Computed values

MnPt4Co5 (space group P4/m) / PET-OMat-S (machine-learned potential) / cell volume per atom 12.4 Å^3/atom
Pt5Ni4 (space group C2/m) / MACE-MPA-0 (machine-learned potential) / cell volume per atom 13.8 Å^3/atom
monoclinic Fe2PdNi6 (space group C2/m) / MACE-MPA-0 (machine-learned potential) / cell volume per atom 11.7 Å^3/atom
Fe2Pd2Ni3Pt3 (space group P1) / DFT (r2SCAN) / cell volume per atom 13.4 Å^3/atom
triclinic Ta9V3Nb2 (space group P1) / hybrid DFT (HSE06) / cell volume per atom 17.1 Å^3/atom
Ca12SnSi3O4 (space group Pm) / DFT (r2SCAN) / cell volume per atom 21.3 Å^3/atom
trigonal RbCaVI6 (space group P312) / DFT (r2SCAN) / cell volume per atom 45.5 Å^3/atom
hexagonal FeCN2 (space group P63/mmc) / PET-OMat-S (machine-learned potential) (remark: not the ground state) / cell volume per atom 10.6 Å^3/atom [experiment: volume = 10.87 Å³/atom (293 K, diffraction)]
monoclinic Ba3SrLa2O6 (space group C2) / MACE-MPA-0 (machine-learned potential) / cell volume per atom 20.0 Å^3/atom
Hf2NbAg (space group P4/mmm) / SevenNet-l3i5 (machine-learned potential) (remark: doubtful: it relaxed to a cell whose proportions differ from the given one's by over 8%) / cell volume per atom 20.1 Å^3/atom
Lu2Sc4Al2N (space group I4/mmm) / r²SCAN+SOC / cell volume per atom 20.2 Å^3/atom
SrAu2SnSe4 (space group I222) / DFT (PBEsol) / cell volume per atom 27.0 Å^3/atom
monoclinic In3NAsSb (space group Cm) / DFT (PBEsol) / cell volume per atom 25.4 Å^3/atom
orthorhombic Sr2Au3Ga (space group Pmm2) / DFT (PBEsol) / cell volume per atom 24.4 Å^3/atom
Zr2FePd (space group P4/mmm) / PET-OMat-S (machine-learned potential) (remark: doubtful: it relaxed to a cell whose proportions differ from the given one's by over 8%) / cell volume per atom 17.3 Å^3/atom
Co5Pd2 (space group C2/m) / MEAM (force field) / cell volume per atom 12.2 Å^3/atom